crystal; space group; functional; remark; volume [Å³ per atom]; expt.
Lu2Co3Ru3B4; Cmmm, no. 65; PBEsol; -; 11.6; -
Hf3ZrC4; Pm-3m, no. 221; SevenNet-0 (machine-learned potential); -; 12.7; -
Cd5Se4S; F222; PBE; -; 29.0; -
GaZn; Fmm2, no. 42; PET-MAD-S 1.6 (machine-learned potential); -; 17.3; -
W2CrMoO12; P4, no. 75; SevenNet-l3i5 (machine-learned potential); -; 13.9; -
NaSr2LaTi4O12; P-42m; MACE-MPA-0 (machine-learned potential); -; 12.0; -
ScGaS3; R3c, no. 161; PBE; -; 20.4; -
antimony(III) sulfide (Sb2S3); C2/m, no. 12; PET-OMAD-S+D3(BJ) (machine-learned potential); -; 21.8; Sb2S3 (Pnma): volume = 24.25 Å³/atom (173 K, diffraction)
antimony(III) selenide (Sb2Se3); Pnma, no. 62; LDA; -; 26.1; volume = 27.09 Å³/atom (diffraction)
Y2TaNbO8; P1, no. 1; PBE; -; 12.2; -
In2Al2SSe3; P3m1, no. 156; PBE+D3(BJ); -; 25.8; -
HfTi5Cr2N8; I4/mmm, no. 139; PET-OMat-S (machine-learned potential); not the ground state; 9.8; -
Mo; Im-3m; PBE; -; 15.8; volume = 15.57 Å³/atom (diffraction)
zincblende mercuric telluride; -; Stillinger-Weber (force field); -; 33.7; volume = 33.70 Å³/atom (diffraction)
CoAgCu2; P-6m2; MACE-MPA-0 (machine-learned potential); -; 13.5; -
cubic perovskite barium titanium oxide; -; r²SCAN; -; 12.7; volume = 12.89 Å³/atom (diffraction)
CoNiI4; C2/m, no. 12; rev-vdW-DF2; -; 27.7; -
Sn2ZrTiO6; I4mm; PBEsol; -; 13.4; -
GST-124 (GeSb2Te4); R3m, no. 160; vdW-DF-cx; -; 30.4; -
ScGa2AlO6; R3; PBE; -; 10.1; -
CdSbS2Cl; Pnma, no. 62; PET-OMat-S+D3(BJ) (machine-learned potential); -; 23.0; volume = 23.80 Å³/atom (293 K, diffraction)
lithium hexafluorostannate (Li2SnF6); P-31m, no. 162; RPBE; -; 12.3; -
AlScGaN3; I4mm; PET-OMat-S (machine-learned potential); -; 10.0; -
Al6P3Sb2As; C2; PET-MAD-S 1.6 (machine-learned potential); -; 23.7; -
TiRuNiAl; P4mm, no. 99; SevenNet-l3i5 (machine-learned potential); -; 13.6; -
hexagonal cadmium(II) sulfide; -; PBEsol+D3; -; 24.2; volume = 25.12 Å³/atom (diffraction)
RuSn2; I4/mcm, no. 140; PBEsol; -; 19.2; volume = 19.37 Å³/atom (diffraction)
LaCu2; P6/mmm, no. 191; PBE; -; 21.0; volume = 20.76 Å³/atom (diffraction)
TaNbW2Te8; Pm, no. 6; PBE; -; 27.6; -
GeSi2; P3m1, no. 156; r2SCAN+rVV10; -; 20.8; -
Au2CuSn3; P-6m2, no. 187; MACE-MPA-0 (machine-learned potential); -; 22.4; -
hcp nickel; -; CHGNet 0.3.0 (machine-learned potential); -; 10.7; Ni (Fm-3m): volume = 10.94 Å³/atom (293 K, diffraction)